According to r2SCAN, orthorhombic Ca2ScAlSe5 (space group #36) has an elastic tensor component C$_{44}$ of 24.2 GPa, an elastic tensor component C$_{55}$ of 30.2 GPa and an elastic tensor component C$_{66}$ of 28.0 GPa. According to r2SCAN, La2Zr2O7 (space group Cmc21) has an elastic tensor component C$_{11}$ of 303 GPa, an elastic tensor component C$_{12}$ of 92.4 GPa, an elastic tensor component C$_{13}$ of 94.6 GPa, an elastic tensor component C$_{22}$ of 127 GPa, an elastic tensor component C$_{23}$ of 47.5 GPa and an elastic tensor component C$_{33}$ of 187 GPa. At the r2SCAN level, Zr4O5N2 (space group I4cm) shows an elastic tensor component C$_{11}$ of 439 GPa, an elastic tensor component C$_{12}$ of 130 GPa, an elastic tensor component C$_{13}$ of 123 GPa, an elastic tensor component C$_{33}$ of 427 GPa, an elastic tensor component C$_{44}$ of 92.7 GPa and an elastic tensor component C$_{66}$ of 98.6 GPa. At the r2SCAN+U and PBEsol+U level, Bi$_{12}$MnO$_{20}$ (space group C2) shows an elastic tensor component C$_{44}$ of 25.4 GPa, an elastic tensor component C$_{55}$ of 44.0 GPa, an elastic tensor component C$_{66}$ of 24.5 GPa, an elastic tensor component C$_{15}$ of 0.7 GPa, an elastic tensor component C$_{25}$ of -4.0 GPa and an elastic tensor component C$_{35}$ of 0.5 GPa. At the r2SCAN+rVV10 and r2SCAN level, ordered Cd$_{0.5}$Zn$_{0.5}$Se (space group I$\bar{4}$2d) shows an elastic tensor component C$_{11}$ of 78.6 GPa, an elastic tensor component C$_{12}$ of 53.0 GPa, an elastic tensor component C$_{13}$ of 52.6 GPa, an elastic tensor component C$_{33}$ of 74.3 GPa, an elastic tensor component C$_{44}$ of 30.0 GPa and an elastic tensor component C$_{66}$ of 29.6 GPa. According to r2SCAN, Ba$_{5}$Sc$_{6}$O$_{14}$ (space group Cmc2$_{1}$) has an elastic tensor component C$_{44}$ of 27.8 GPa, an elastic tensor component C$_{55}$ of 6.2 GPa and an elastic tensor component C$_{66}$ of 13.7 GPa. At the r2SCAN level, KH$_{4}$C$_{2}$PO$_{6}$ (space group P2$_{1}$) shows an elastic tensor component C$_{44}$ of 13.8 GPa, an elastic tensor component C$_{55}$ of 17.8 GPa, an elastic tensor component C$_{66}$ of 11.8 GPa, an elastic tensor component C$_{15}$ of 10.2 GPa, an elastic tensor component C$_{25}$ of -3.2 GPa and an elastic tensor component C$_{35}$ of 7.6 GPa. According to r2SCAN+U and HSE06, KVO(PO$_{4}$) (space group P2$_{1}$2$_{1}$2$_{1}$) has an elastic tensor component C$_{11}$ of 72.9 GPa, an elastic tensor component C$_{12}$ of 17.9 GPa, an elastic tensor component C$_{13}$ of 22.6 GPa, an elastic tensor component C$_{22}$ of 56.3 GPa, an elastic tensor component C$_{23}$ of 40.2 GPa and an elastic tensor component C$_{33}$ of 74.2 GPa. According to r2SCAN, hexagonal KLiSO$_{4}$ has an elastic tensor component C$_{11}$ of 59.7 GPa, an elastic tensor component C$_{12}$ of 28.9 GPa, an elastic tensor component C$_{13}$ of 24.4 GPa, an elastic tensor component C$_{33}$ of 84.9 GPa and an elastic tensor component C$_{44}$ of 22.8 GPa. In experiments on KLiSO4 (P63), the C11 is 57 GPa (295 K, ultrasonic pulse echo), the C12 is 29.2 GPa (295 K, ultrasonic pulse echo), the C13 is 22.4 GPa (at room temperature, by ultrasonic measurement, on a single crystal), the C33 is 67 GPa (295 K, ultrasonic pulse echo) and the C44 is 21.1 GPa (295 K, ultrasonic pulse echo). At the r2SCAN level, MgCdS2 (space group Cm) shows an elastic tensor component C$_{46}$ of 6.9 GPa. According to r2SCAN+rVV10 and r2SCAN, Ge$_{2}$P$_{2}$S$_{6}$ (space group Pc) has an elastic tensor component C$_{44}$ of 16.0 GPa, an elastic tensor component C$_{55}$ of 14.9 GPa, an elastic tensor component C$_{66}$ of 10.9 GPa, an elastic tensor component C$_{15}$ of -3.2 GPa, an elastic tensor component C$_{25}$ of -1.3 GPa and an elastic tensor component C$_{35}$ of -10.6 GPa. At the r2SCAN+rVV10 and r2SCAN level, C$_{4}$H$_{7}$KO$_{6}$ (space group Cc) shows an elastic tensor component C$_{11}$ of 33.0 GPa, an elastic tensor component C$_{12}$ of 18.2 GPa, an elastic tensor component C$_{13}$ of 25.3 GPa, an elastic tensor component C$_{22}$ of 37.5 GPa, an elastic tensor component C$_{23}$ of 16.5 GPa and an elastic tensor component C$_{33}$ of 105 GPa. According to r2SCAN, Y$_{3}$Si$_{6}$N$_{11}$ (space group P4bm) has an elastic tensor component C$_{11}$ of 274 GPa, an elastic tensor component C$_{12}$ of 141 GPa, an elastic tensor component C$_{13}$ of 56.2 GPa, an elastic tensor component C$_{33}$ of 327 GPa, an elastic tensor component C$_{44}$ of 91.4 GPa and an elastic tensor component C$_{66}$ of 143 GPa. At the r2SCAN+rVV10 and r2SCAN level, GaSiAsSe (space group P3m1) shows an elastic tensor component C$_{11}$ of 128 GPa, an elastic tensor component C$_{12}$ of 28.7 GPa, an elastic tensor component C$_{13}$ of 12.3 GPa, an elastic tensor component C$_{33}$ of 26.8 GPa, an elastic tensor component C$_{44}$ of 8.8 GPa and an elastic tensor component C$_{14}$ of -5.0 GPa. According to r2SCAN+rVV10 and r2SCAN, SrCaMgBi2 (space group Cmc21) has an elastic tensor component C$_{44}$ of 17.6 GPa, an elastic tensor component C$_{55}$ of 28.0 GPa and an elastic tensor component C$_{66}$ of 36.1 GPa. According to r2SCAN+rVV10 and r2SCAN, ordered Ga$_{0.5}$Al$_{0.5}$Sb (space group R3m) has an elastic tensor component C$_{11}$ of 107 GPa, an elastic tensor component C$_{12}$ of 34.6 GPa, an elastic tensor component C$_{13}$ of 28.5 GPa, an elastic tensor component C$_{33}$ of 113 GPa, an elastic tensor component C$_{44}$ of 29.5 GPa and an elastic tensor component C$_{14}$ of -9.0 GPa.